* C6Cl2P2S4 (space group P21/c): r²SCAN+D3(BJ) average distance from the P site to its first coordination shell 1.735 Å
* Zr$_{2}$CuAsP (space group P3m1, no. 156), 10 GPa: v2-sregTM density of states within about 0.2 eV of the Fermi energy 0.504 states/eV per atom
* BaGe$_{3}$O$_{4}$ (space group P-62c, no. 190): MACE-MPA-0 (machine-learned potential) elastic tensor component C$_{44}$ 24.87 GPa, VRH Poisson's ratio 0.293
* Hf$_{5}$Pb (space group Cmmm, no. 65), lattice fixed to that of Nb$_{5}$Pb: HSE06 calculated energy band gap 0.0 eV
* Si$_{2}$H$_{2}$Cl$_{4}$ (space group P2$_{1}$/c, no. 14), 2 GPa: rVV10 (remark: without LO-TO splitting) ω$_{max}$(Γ) 2253 cm⁻¹
* Mo3Ge (space group P63/mmc): HSE06 density of states within about 0.2 eV of the Fermi energy 0.416 states/eV per atom
* La$_{2}$Ni$_{4}$ZnGa$_{3}$ (space group P-4m2, no. 115), uniaxial [110] strain of +1.2%: SCAN+rVV10 calculated energy band gap 0.0 eV
* Y$_{6}$ScInN$_{8}$ (space group P2/m, no. 10), uniaxial [100] strain of -1.6%: evGW0@r²SCAN calculated energy band gap 1.1 eV
* SnSe (space group P2$_{1}$/m, no. 11): rVV10 a-axis length 4.397 Å, b lattice parameter 4.316 Å, cell length c 6.259 Å, density 5.764 g/cm³, mean NN distance 2.803 Å, β angle of the conventional unit cell 106.4 ° [experiment: SnSe (orthorhombic distorted rock salt, Pnma): density = 6.18 g/cm³ (300 K)]
* KLaHf2O6 (space group P4/mmm), on the lattice of KLaTi2O6: PBEsol elastic tensor component C$_{33}$ 678.9 GPa, elastic tensor component C$_{44}$ 58.77 GPa, VRH Poisson's ratio 0.347, longitudinal sound velocity v$_{l}$ (polycrystalline) 7.202 km/s, aggregate shear-wave velocity V$_{S}$ 3.485 km/s, elastic Debye temperature θ$_{D}$ 512.4 K
* Al$_{5}$N$_{3}$PAs (space group R3m, no. 160): r²SCAN a-axis length 3.384 Å, cell length c 43.01 Å, density 3.304 g/cm³, mean NN distance 2.022 Å
* PbO (space group Fm-3m): PBEsol longitudinal sound velocity v$_{l}$ (polycrystalline) 3.781 km/s, aggregate shear-wave velocity V$_{S}$ 1.913 km/s, elastic Debye temperature θ$_{D}$ 246.6 K
* In3Y4Fe2 (space group P2/m): MACE-MPA-0 (machine-learned potential) lowest zone-centre optic mode frequency (negative when imaginary) 69.85 cm⁻¹
* SnBiO$_{4}$ (space group I-4m2, no. 119): MACE-MPA-0 (machine-learned potential) formation energy -1.4 eV atom⁻¹
* K2Pd2CoS4 (space group Fmmm), spins ferromagnetic: WC magnetic moment 0.1 μB/atom
* TiTe (space group I4$_{1}$md, no. 109): SCAN+rVV10 V/N 21 Å³ per atom [experiment: TiTe (P63/mmc): volume = 20.34 Å³/atom (diffraction)]
* AlAsS2 (space group P2/c): WC V/N 19 Å³ per atom
* rock-salt GaAs (space group Fm-3m, no. 225): r²SCAN density 6.349 g/cm³, mean NN distance 2.664 Å, a-axis length 5.329 Å, mean bond length between the As site and its 6 nearest neighbours 2.664 Å [experiment: GaAs (F-43m): density = 5.32 g/cm³ (semi-insulating)]
* Na2Sb2TeSe3 (space group P1): SCAN (remark: doubtful) hole eff. mass (directional harmonic avg.) 0.437 m_0
* KNaSr$_{2}$Cl$_{6}$ (space group R3, no. 146): OFR2 (remark: doubtful: it includes the strain energy of another functional's geometry) formation energy -2.3 eV atom⁻¹
* TaW2 (space group Cmmm): r²SCAN V/N 17 Å³ per atom
* Ba$_{5}$TaSb$_{3}$O$_{15}$ (space group P3m1, no. 156): HSE06 calculated smallest direct gap 2.570 eV
* Kr (space group Fm-3m, no. 225): CHGNet 0.3.0+D3(BJ) (machine-learned potential) V/N 55 Å³ per atom
* BaAu$_{3}$Si (space group P4/nmm, no. 129): r²SCAN density of states within about 0.2 eV of the Fermi energy 0.476 states/eV per atom, shear modulus (VRH average) 19.24 GPa, E$_{Hill}$ 53.11 GPa, elastic tensor component C$_{11}$ 85.05 GPa, elastic tensor component C$_{12}$ 58.18 GPa, elastic tensor component C$_{13}$ 79.88 GPa